Computed values

Task: estimate the mBJ result for SrAl2TiO6 (R32) (on the lattice of SrAl2ZrO6).
Answer: calculated electronic band gap 2.25 eV

Task: estimate the HSEsol result for hexagonal ZrAu2Al (P6_3/mmc, No. 194) (biaxial ε∥ = -2.4%, (0001) plane).
Answer: calculated electronic band gap 0.00 eV

Q: What does LDA give for gurimite (Ba3V2O8) (+0.5% strain applied along the [1-100] axis)?
A: The calculated electronic band gap is 3.63 eV.
Experiment gives unstrained Ba3V2O8 (R-3m) a band gap of 3.57 eV (powder, UV-vis diffuse reflectance).

Q: What does HSE06+D3(BJ) give for tetragonal S (I4/mmm, No. 139) (P = 2 GPa)?
A: The calculated electronic band gap is 0.00 eV.
As measured, S (orthorhombic, Fddd) at ambient pressure has a band gap of 2.6 eV.

Q: What does r²SCAN+D3(BJ) give for monoclinic SnGe2SSe5 (Cm, No. 8)?
A: The calculated electronic band gap is 0.46 eV.

Task: estimate the CAM-B3LYP result for NaMg2AlSeS3 (Cm) (-2% biaxial strain in the (010) plane).
Answer: calculated electronic band gap 7.03 eV

Q: What does RS-DDH give for triclinic RbPH (P1, No. 1) (at the lattice parameters of CsPH)?
A: The calculated electronic band gap is 3.72 eV.

Task: estimate the HSE06 result for orthorhombic Fe2Te (Cmcm, No. 63) (at the lattice parameters of Ni2Te).
Answer: calculated electronic band gap 0.00 eV